Simulation summary

γ-dicalcium silicate by MACE-MPA-0 (machine-learned potential) => V/N 14.2 Å³/atom; vs lab value: volume 14.02 Å³/atom (diffraction)
ordered ZnS0.5Se0.5 (P3m1, #156) by DFT (PBEsol) => V/N 20.8 Å³/atom